Calculated properties

CrB-type YGe [Cmcm] by r²SCAN => volume 22.7 Å³/atom
CsVN₂ [Fd3̄m] by B3LYP => volume 18.3 Å³/atom
Cu₄Ag₃Sn₃ [P3m1], biaxial ε∥ = -1.5%, (0001) plane by r²SCAN => volume 18.5 Å³/atom
Ge5SiC4 [Imm2], at 3 GPa by PBEsol => volume 13.4 Å³/atom
MgCdCl₂ [C2/m] by rVV10 => volume 26.3 Å³/atom
PtCu₃ [Pm3̄m] by rVV10 => volume 13.2 Å³/atom
Ru₅Ir [Cmmm] by PET-OMat-S (machine-learned potential) => volume 13.9 Å³/atom
Bi₂CN₂O₂ [P3̄m1], biaxial ε∥ = +2.4%, (101̄0) plane by PET-OMat-S (machine-learned potential) => volume 16.3 Å³/atom
scheelite-type LuVO4 [I41/a], -2.4% biaxial strain in the (110) plane by PBEsol => volume 11.0 Å³/atom; vs lab value: unstrained LuVO4 (I41/amd): volume = 12.80 Å³/atom (298 K, diffraction)
CoAgAu₅ [R3m], ISPIN = 1 by r²SCAN => volume 16.5 Å³/atom
Os₄Pt₅ [I4/mmm] by r2SCAN+rVV10 => volume 14.6 Å³/atom
Hf2Mn3Ga [R-3m], at 5 GPa by r2SCAN-L => volume 14.1 Å³/atom
MgNi6Ga [P4/mmm] by PBEsol => volume 11.3 Å³/atom
BaBiSbO₆ [P312] by SevenNet-0 (machine-learned potential) => volume 17.3 Å³/atom
Te₃Se₄ [C2/m], at a pressure of 1.5 GPa by LDA (remark: doubtful: it relaxed to a cell whose proportions differ from the given one's by over 8%) => volume 27.3 Å³/atom
In₄GaP₂Sb₃ [C2] by PBEsol => volume 23.3 Å³/atom
Mg₃RuPd₂Ge₃ [P6̄2m] by PET-OMAD-S (machine-learned potential) => volume 15.8 Å³/atom
Ca3Au2Hg2Sb4 [P-3m1] by PBEsol => volume 26.1 Å³/atom
WCo₂Zn [P4/mmm] by HSE12 => volume 12.0 Å³/atom
PtCoO₂ delafossite by MACE-MPA-0 (machine-learned potential) => volume 10.9 Å³/atom
ilmenite-type ZnSiO3 [R-3], +2% biaxial strain in the (10-10) plane by HSE06 => volume 9.2 Å³/atom; vs lab value: unstrained ZnSiO3 (C2/c): volume = 11.05 Å³/atom (diffraction)
AlB₆N₇ [R3] by PET-OMat-S (machine-learned potential) => volume 9.8 Å³/atom
Ga₆AlInAs₇Sb [Cm], [001] axis strained uniaxially by -1.5% by PBEsol => volume 24.0 Å³/atom
LaGaWO6 [P312] by PET-OMat-S (machine-learned potential) => volume 13.7 Å³/atom